First-principles data

Q: What does HSE06+D3(BJ) give for BiAlSb2S6 [R3m]?
A: The computed Eg is 0.97 eV.

Q: What does r2SCAN give for the platinum silicide Pt₃Si₂ [P-3m1, No. 164]?
A: The computed Eg is 0.00 eV.

Task: estimate the PBEsol+DMFT result for NbW2 [Fd-3m].
Answer: computed Eg 0.00 eV

Task: estimate the HSE06 result for BaCuAgGeS₃Se [P1, No. 1] (on the lattice of SrCuAgGeS3Se).
Answer: computed Eg 1.81 eV

Task: estimate the HSE06 result for the cesium scandium oxide CsScO₂ [P4/nmm, No. 129] (on the lattice of RbScO2).
Answer: computed Eg 4.87 eV

Q: What does MN15-L give for TlSbF₆ [R-3m, No. 166]?
A: The computed Eg is 4.68 eV.

Q: What does DD-PBE0+SOC give for the aluminum lead oxide AlPbO₃ [P-31m, No. 162] (on the lattice of AlGeO3)?
A: The computed Eg is 2.84 eV.

Q: What does evGW@r2SCAN give for Cu2HgBr2I2 [P1]?
A: The computed Eg is 1.76 eV.

Q: What does TASK give for the magnesium cadmium zinc oxide MgCdZn₄O₆ [P3m1, No. 156]?
A: The computed Eg is 1.41 eV.

Task: estimate the r2SCAN+SOC result for Mg4InSn [P4/mmm].
Answer: computed Eg 0.00 eV

Q: What does HSE06 give for In₆NP₂As₃ [P3m1, No. 156] (-1% biaxial strain in the (0001) plane)?
A: The computed Eg is 0.00 eV.

Q: What does HSE06 give for TaSi₂C₃ [P6₃mc, No. 186]?
A: The computed Eg is 0.00 eV.

Q: What does HSEsol give for the rubidium zirconium chloride Rb₂ZrCl₆ [R-3, No. 148]?
A: The computed Eg is 4.79 eV.

Q: What does evGW@r2SCAN give for ilmenite-type ZnSiO₃ [R-3, No. 148]?
A: The computed Eg is 7.39 eV.

Q: What does r2SCAN give for In4P3As [P3m1] (+0.8% uniaxial strain along [0001])?
A: The computed Eg is 0.67 eV.

Q: What does r2SCAN give for the lead cadmium telluride Pb₄CdTe₅ [I4/m, No. 87]?
A: The computed Eg is 0.28 eV.

Q: What does MN15-L give for 4H-SiC (+2.4% uniaxial strain along [11-20], other dimensions held)?
A: The computed Eg is 2.41 eV.
Experiment gives unstrained SiC (4H polytype, P63mc) a band gap of 3.26 eV.

Q: What does r2SCAN give for FrRbSe₃S [Cm, No. 8] (remark: doubtful: it relaxed to a cell whose proportions differ from the given one's by over 8%)?
A: The computed Eg is 0.00 eV.

Task: estimate the HSE06 result for TiBC [P6₃/mmc, No. 194] (on the lattice of ScBC).
Answer: computed Eg 0.00 eV

Q: What does DD-PBE0 give for the aluminum hydride AlH₃ [R-3c, No. 167]?
A: The computed Eg is 3.95 eV.
When AlH3 (R-3c) is measured, the optical gap is 3.72 eV (powder, UV-vis diffuse reflectance absorption edge).

Task: estimate the HSE06 result for ordered AgTe₀.₂₅S₁.₇₅ [P1, No. 1] (+2.4% biaxial strain in the (001) plane).
Answer: computed Eg 2.38 eV

Task: estimate the GFN1-xTB (tight binding) result for GeSi₅ [P3m1, No. 156].
Answer: computed Eg 0.47 eV

Task: estimate the r2SCANh result for the gadolinium silver telluride GdAgTe₂ [P-42₁m, No. 113].
Answer: computed Eg 1.66 eV

Task: estimate the HSE06 result for K2NiF4-type Ba₂RuO₄ [I4/mmm, No. 139].
Answer: computed Eg 0.00 eV